At the r2SCAN+U+rVV10 level, CrF2 (Pca21) shows a volume of 12.9 Å3/atom. As measured, CrF2 (P21/c) has a volume of 12.96 Å³/atom (diffraction). According to DFT (r2SCAN), LaPdCd₂ (Cmcm, orthorhombic) has a volume of 23.2 Å3/atom. According to r2SCAN+U, AlMoO(PO₄)₂ (P4/ncc, tetragonal) has a volume of 13.0 Å3/atom. In experiments on it, the volume is 12.96 Å³/atom (diffraction). According to DFT (PBE), LiSc2Al9 (P4/mmm) has a volume of 17.0 Å3/atom. According to DFT (r2SCAN), Al(OH)F₂ (Cmm2, orthorhombic) has a volume of 11.4 Å3/atom. According to DFT (PBE), HfSn(PO₄)₂ (P1, triclinic) has a volume of 15.8 Å3/atom. At the DFT (r2SCAN) level, LaTeF (Pnma) shows a volume of 25.8 Å3/atom. At the DFT (r2SCAN) level, La3Ir2PtGa3 (P-62m) shows a volume of 21.1 Å3/atom. At the DFT (r2SCAN) level, RbZnAs (P-6m2) shows a volume of 28.4 Å3/atom. At the r2SCAN+rVV10 level, inverse spinel FeGa₂O₄ (Imma, orthorhombic) shows a volume of 10.3 Å3/atom. According to DFT (r2SCAN), Nb₂Be₁₅Ga₂ (R-3m, rhombohedral) has a volume of 9.7 Å3/atom. At the DFT (r2SCAN) level, MgMn6Ga4Sn2 (P6/mmm) shows a volume of 16.6 Å3/atom. According to DFT (r2SCAN), calcium uranate (CaUO₄) (Cmmm, orthorhombic) (non-spin-polarized) has a volume of 14.8 Å3/atom. At the DFT (r2SCAN) level, LaYCu2Se4 (P3m1) shows a volume of 24.3 Å3/atom. According to r2SCAN+rVV10, Cs₂BeSiO₄ (Imm2, orthorhombic) has a volume of 17.7 Å3/atom. According to rev-vdW-DF2, PtTa₂S₆ (C2/m, monoclinic) has a volume of 18.5 Å3/atom. According to r2SCAN+rVV10, Zn₂Al₂S₅ (R-3m, rhombohedral) has a volume of 19.1 Å3/atom. At the DFT (r2SCAN) level, CeMoIr4Si2 (Immm) shows a volume of 16.2 Å3/atom. At the DFT (PBE) level, FeB-type titanium monosilicide shows a volume of 14.9 Å3/atom. According to DFT (r2SCAN), Zn₃SnO₂N₂ (Pm, monoclinic) has a volume of 12.7 Å3/atom. According to DFT (r2SCAN), BaRu2Sb2 (I4/mmm) has a volume of 24.6 Å3/atom. At the DFT (r2SCAN) level, Mg3Cd (P63/mmc) shows a volume of 21.4 Å3/atom. At the r2SCAN+rVV10 level, AgSbP₂S₆ (P-31c, trigonal) shows a volume of 22.5 Å3/atom. According to DFT (PBE), Ca(BF₄)F (C2/c, monoclinic) has a volume of 16.9 Å3/atom.